Calculated properties

When U$_{5}$IrTe$_{3}$ [P6$_{3}$/mcm, No. 193] is calculated with DFT (PBE), the calculated bandgap energy is 0.00 eV.

When K$_{4}$Ra$_{2}$SnAs$_{4}$ [Cc, No. 9] is calculated with r2SCAN+rVV10, the formation enthalpy is -0.82 eV per atom.

When MnSb$_{2}$O$_{6}$ (manganese antimonate) [P$\bar{3}$1m, No. 162] is calculated with DFT (r2SCAN), the net magnetic moment μ is 0.00 μ_B/atom. Experimentally, it has a saturation moment per atom of 0.5444 μB (powder, in a saturating field, 2.4 K, pulsed-field magnetisation up to 25 T).

We ran DFT (r2SCAN) on InGaIr2S6 [Fdd2] and found that its formation enthalpy is -0.60 eV per atom.

When Mg$_{2}$CoMn$_{3}$O$_{6}$ [C2/m, No. 12] is calculated with r2SCAN+U, the formation enthalpy is -2.19 eV per atom.

When Rb$_{2}$MgSb$_{4}$O$_{12}$ [P$\bar{3}$1m, No. 162] is calculated with r2SCAN+rVV10, the calculated bandgap energy is 0.00 eV.

When Cs$_{2}$Al$_{2}$Sb$_{2}$O$_{7}$ [P$\bar{3}$m1, No. 164] is calculated with hybrid DFT (HSE06), the calculated E$_{g}$ (direct) is 4.80 eV.

When Ta$_{4}$GaC$_{3}$ [P6$_{3}$/mmc, No. 194] (spin-unpolarized) is calculated with DFT (r2SCAN), the density is 13.58 g/cc, the atomisation energy per atom is 7.85 eV per atom and the DOS at E$_{F}$ is 0.30 per eV per atom.

We ran hybrid DFT (HSE06) on RbFeSe2 [I-4m2] and found that its formation enthalpy is -0.86 eV per atom.

When YPt$_{2}$Al [P6$_{3}$/mmc, No. 194] is calculated with DFT (r2SCAN), the net magnetic moment μ is 0.00 μ_B/atom.

When RbPdAuS2 [C2/m] is calculated with r2SCAN+rVV10, the volume is 24.6 A^3/atom.

We ran DFT (r2SCAN) on Li$_{2}$Fe(SO$_{4}$)$_{2}$ [C2, No. 5] and found that its formation enthalpy is -1.72 eV per atom.

We ran DFT (r2SCAN) on LiOsF$_{6}$ [R$\bar{3}$, No. 148] and found that its density is 5.15 g/cc, its E$_{compound}$ − E$_{competing}$ phases is -122 meV atom⁻¹ and its atomisation energy per atom is 4.24 eV per atom.

We ran DFT (r2SCAN) on LiRuO$_{2}$F$_{2}$ [P$\bar{4}$2$_{1}$m, No. 113] and found that its net magnetic moment μ is 0.00 μ_B/atom.

We ran DFT (r2SCAN) on α-CsCl [Pm-3m] and found that its volume is 35.5 A^3/atom. In experiments on CsCl (Pm-3m), the volume is 35.04 Å³/atom (diffraction).

When CoMnF$_{6}$ [P312, No. 149] is calculated with r2SCAN+U, the site magnetic moment (max.) is 2.63 μ_B, the magnetic polarization J is 0.78 T and the energetic preference for ferromagnetism over the lowest-lying alternative ordering is 5 meV per magnetic atom.

When CaFe2O4 [Fd-3m] is calculated with r2SCAN+U, the density is 4.20 g/cc. In the lab, CaFe2O4 (Pnma) shows a density of 4.68 g/cm³.

We ran DFT (r2SCAN) on CuReO$_{4}$Cl [Pmmn, No. 59] and found that its net magnetic moment μ is 0.00 μ_B/atom.

When TlCu$_{4}$S$_{3}$ [P4/mmm, No. 123] is calculated with DFT (r2SCAN), the net magnetic moment μ is 0.00 μ_B/atom.

We ran DFT (r2SCAN) on LaLu$_{2}$Zn$_{9}$ [R$\bar{3}$m, No. 166] and found that its net magnetic moment μ is 0.00 μ_B/atom.

When CaMg5P4 [P-3m1] is calculated with DFT (r2SCAN), the volume is 20.5 A^3/atom.

When Ba2PtN2 [I4/mmm] is calculated with DFT (r2SCAN), the calculated bandgap energy is 0.49 eV.

When CaMnIrO$_{6}$ [P312, No. 149] is calculated with r2SCAN+U, the site magnetic moment (max.) is 2.58 μ_B, the magnetic polarization J is 0.00 T and the energetic preference for ferromagnetism over the lowest-lying alternative ordering is -94 meV per magnetic atom.

We ran DD-r2SCANH with spin-orbit coupling on Tl$_{4}$TeO$_{5}$ [P4$_{1}$, No. 76] and found that its calculated bandgap energy is 2.16 eV.

We ran PBEsol+DMFT at 600 K with a fixed double counting, paramagnetic on ZrFe$_{4}$P$_{2}$ [P4$_{2}$/mnm, No. 136] (double counting: fixed, kelvin: 600) and found that its gap in the paramagnetic DMFT spectral function is 0.0 eV, its mass renormalisation factor within DMFT is 1.6, its DMFT electronic specific heat coefficient per formula unit is 31.9 mJ/(mol K²), its maximum single-axis long-lived local moment of the paramagnetic phase from DMFT is 0.4 μ_B and its largest instantaneous local magnetic moment along one axis from DMFT is 1.78 μ_B.

We ran r2SCAN+rVV10 on CsCuS [Cmcm] and found that its formation enthalpy is -0.85 eV per atom.

We ran DFT (PBE) on Ho$_{3}$NiPt$_{2}$Ge$_{3}$ [P$\bar{6}$2m, No. 189] and found that its volume is 18.9 A^3/atom.

When CuBe$_{4}$Al [F$\bar{4}$3m, No. 216] is calculated with DFT (r2SCAN), the volume is 9.5 A^3/atom.

When ZnMnV$_{4}$O$_{8}$ [I$\bar{4}$, No. 82] is calculated with r2SCAN+U, the volume is 10.9 A^3/atom.

When CuNbBr6 [R-3] is calculated with r2SCAN+D4, the net magnetic moment μ is 0.00 μ_B/atom.

We ran DFT (r2SCAN) on HgSiN2 [Pna21] and found that its volume is 12.2 A^3/atom.

We ran DFT (r2SCAN) on YCo$_{2}$B$_{2}$ [I4/mmm, No. 139] and found that its compression modulus is 155 GPa.